In the lab, Rh3Sc (Pm-3m) shows a formation enthalpy of -206.8 kJ/mol (powder, direct synthesis calorimetry). At the MS2 level, L12 Rh3Sc shows a ΔEf of -0.60 eV/atom.
According to DFT-PBE, C15 LaRh2 (Fd-3m) has a ΔEf of -0.68 eV/atom.
According to DFT-r2SCAN, bismuth thiophosphate (No. 73) has a ΔEf of -0.37 eV/atom.
At the HSEsol level, L21 InZrPd2 shows a ΔEf of -0.88 eV/atom.
When Bi2S3 (Pnma) is measured, the formation enthalpy is -143.1 kJ/mol (298 K, tabulated standard enthalpy of formation). At the PBE+D3 level, bismuthinite (bismuth(III) sulfide) shows a ΔEf of -0.44 eV/atom.
In experiments on Bi2WO6 (Pca21), the formation enthalpy is -1441 kJ/mol, or -1.659 eV/atom (oxide-melt solution calorimetry). According to DFT-r2SCAN, bismuth tungstate (No. 29) has a ΔEf of -1.83 eV/atom.
When Mn3O4 (I41/amd) is measured, the formation enthalpy is -1387 kJ/mol (298 K). At the DFT-PBE level, tetragonal spinel trimanganese tetraoxide shows a ΔEf of -1.61 eV/atom.
According to vdW-DF-cx, hexagonal iron germanide (No. 191) has a ΔEf of -0.16 eV/atom.
When NdN (Fm-3m) is measured, the formation enthalpy is -327 kJ/mol, or -1.69 eV/atom (rock salt). According to revPBE, neodymium nitride (No. 225) has a ΔEf of -1.19 eV/atom.
At the PBE+D3 level, 7M-calcium pyrotantalate shows a ΔEf of -3.09 eV/atom.
According to revTPSS, CaAlSiN3 (Cc) has a ΔEf of -1.37 eV/atom.
Measurements on Mg2Pb (Fm-3m) find a formation enthalpy of -52.72 kJ/mol, or -0.1821 eV/atom. At the r2SCAN-L level, antifluorite magnesium plumbide shows a ΔEf of -0.09 eV/atom.
In the lab, WO2 (P21/c) shows a formation enthalpy of -589.5 kJ/mol (298.15 K). At the rVV10 level, monoclinic tungsten dioxide shows a ΔEf of -2.10 eV/atom.
According to HSEsol, Ru2VGe (Fm-3m) has a ΔEf of -0.69 eV/atom.
According to r2SCAN0, half-Heusler LiCdP (F-43m) has a ΔEf of -0.61 eV/atom.
Experimentally, LiBr (Fm-3m) has a formation enthalpy of -350.2 kJ/mol, or -1.815 eV/atom (298 K). At the PBE0 level, rock-salt lithium bromide (No. 225) shows a ΔEf of -1.69 eV/atom.
Experiment gives Fe2TiO4 (ulvospinel, Fd-3m) a formation enthalpy of -1497.4 kJ/mol (298.15 K). According to revPBE, iron orthotitanate (No. 74) has a ΔEf of -1.70 eV/atom.
According to HSEsol, europium diselenide (No. 140) has a ΔEf of -1.54 eV/atom.
At the optB88-vdW level, Tl3TaS4 (I-43m) shows a ΔEf of -0.77 eV/atom.
In experiments on Ca(OH)2 (P-3m1), the formation enthalpy is -986.59 kJ/mol (298 K). According to RPBE, portlandite slaked lime has a ΔEf of -1.77 eV/atom.
When AgCl (Fm-3m) is measured, the formation enthalpy is -127.1 kJ/mol (chlorargyrite, 298.15 K). At the DFT-HSE06 level, rock-salt silver chloride shows a ΔEf of -0.59 eV/atom.
At the revTPSS level, orthorhombic perovskite terbium scandate shows a ΔEf of -3.61 eV/atom.
When KFeO2 (Pbca) is measured, the formation enthalpy is -691 kJ/mol (298 K, thermochemical tables). At the revPBE+D3 level, potassium ferrite (No. 61) shows a ΔEf of -1.51 eV/atom.
According to optB88-vdW, Sr2Bi2O5 (Pnma) has a ΔEf of -2.19 eV/atom.